Calculated properties

Task: estimate the PBEsol result for tetragonal SnNiCa in P4/nmm (uniaxial [001] strain of +2%).
Answer: volume 22.1 Å³/atom

Q: What does rev-vdW-DF2 give for CH3Cl in P21/c (remark: without LO-TO splitting)?
A: The highest zone-center phonon frequency is 3119 cm-1.

Q: What does HSE06 give for monoclinic Al₃InN₃As in Cm?
A: The density of states within about 0.2 eV of the Fermi level is 0.116 states/eV per atom.

Q: What does PBEsol give for CsCl-type indium(II) telluride?
A: The volume is 27.1 Å³/atom.
In experiments on InTe (Fm-3m), the volume is 29.22 Å³/atom (diffraction).

Q: What does LDA give for monoclinic GaCsSe₃ in Cc (remark: doubtful: it includes the strain energy of another functional's geometry)?
A: The formation energy is -0.79 eV/atom.

Task: estimate the r2SCAN result for Ga8P4As3Sb in P3m1 (+1% uniaxial strain along [11-20]).
Answer: volume 22.3 Å³/atom

Q: What does vdW-DF2 give for Ti2PdNi3Al2 in P3m1 (-2% uniaxial strain along [1-100])?
A: The density of states within about 0.2 eV of the Fermi level is 0.737 states/eV per atom.

Task: estimate the SCAN result for rhombohedral ScGeSbSe₄ in R3m (remark: doubtful: it includes the strain energy of another functional's geometry).
Answer: formation energy -0.79 eV/atom

Q: What does vdW-DF-C09 give for trigonal Mn₃PdPt₂ in P3m1 (ferromagnetic) (remark: doubtful: it includes the strain energy of another functional's geometry)?
A: The formation energy is 0.08 eV/atom.

Q: What does PET-OMat-S (machine-learned potential) give for trigonal Rh₃Mn₂Sb in P3̄m1 (+1.5% (0001) biaxial strain)?
A: The energy relative to the unstrained cell is 6.304 meV/atom and the mean in-plane stress, positive in tension is 4.356 GPa.

Task: estimate the WC result for triclinic Bi₄MgO₈ in P1̄.
Answer: theoretical band gap 1.03 eV

Q: What does HSE06 give for tetragonal BiScTe in P4/nmm?
A: The shear modulus (Hill average) is 28.25 GPa, the Young's modulus (Hill average) is 73.98 GPa, the elastic constant C11 is 107.2 GPa, the elastic constant C12 is 70.16 GPa, the elastic constant C13 is 27.69 GPa and the elastic constant C33 is 120.0 GPa.